tetragonal Ca2Pb3Sn3 in P-4m2, +1.5% biaxial strain parallel to (001); PET-OMAD-S (machine-learned potential); volume: 28 Å³/atom
Cu2O in Pn-3m; PET-OMAD-S+D3(BJ) (machine-learned potential); volume: 12 Å³/atom [experiment: volume = 12.97 Å³/atom (diffraction)]
2H-silicon carbide, uniaxially strained by -0.5% along [11-20]; SevenNet-l3i5 (machine-learned potential); volume: 10 Å³/atom [experiment: unstrained SiC (P63mc): volume = 10.34 Å³/atom (diffraction)]
tetragonal Pr2PdO4 in I4/mmm; CHGNet 0.3.0 (machine-learned potential); volume: 15 Å³/atom
monoclinic HfO2 in P21/c; DFT-r2SCAN; volume: 11 Å³/atom [experiment: volume = 11.53 Å³/atom (diffraction)]
In3GaAs4 in Cm; DFT-r2SCAN; volume: 27 Å³/atom
trigonal ZrMoN2 in P-3m1, -1.5% biaxial strain parallel to (0001); DFT-PBE; volume: 11 Å³/atom
trigonal zinc silicon nitride in P3m1, uniaxially strained by -1.6% along [1-100]; DFT-PBEsol; volume: 10 Å³/atom
rhombohedral MgOsP2 in R3m; SevenNet-l3i5 (machine-learned potential); volume: 21 Å³/atom
Li3SbNi2O6 in C2/c, +0.75% biaxial strain in the (100) plane; DFT-PBE; volume: 10 Å³/atom [experiment: unstrained Li3SbNi2O6 (C2/m): volume = 9.40 Å³/atom (298 K, diffraction)]
tetragonal Ba2ZrTiO6 in P4/mmm, uniaxially strained by +2% along [110]; rigid-ion Morse (force field); volume: 14 Å³/atom
trigonal antimony triiodide, +0.5% biaxial strain parallel to (0001); PBE+D3(BJ); volume: 41 Å³/atom [experiment: unstrained SbI3 (R-3): volume = 42.20 Å³/atom (diffraction)]
orthorhombic Ni3Cu3Sn2 in Pmm2, +2% biaxial strain parallel to (100); DFT-r2SCAN; volume: 13 Å³/atom
monoclinic Ag5NiSn2 in Pm, +1% biaxial strain parallel to (100); DFT-PBEsol; volume: 17 Å³/atom
orthorhombic HfSn2SiO8 in Cmmm, +3% biaxial strain parallel to (001); revTPSS; volume: 12 Å³/atom
monoclinic TiWO5 in Pm; MACE-MPA-0 (machine-learned potential); volume: 12 Å³/atom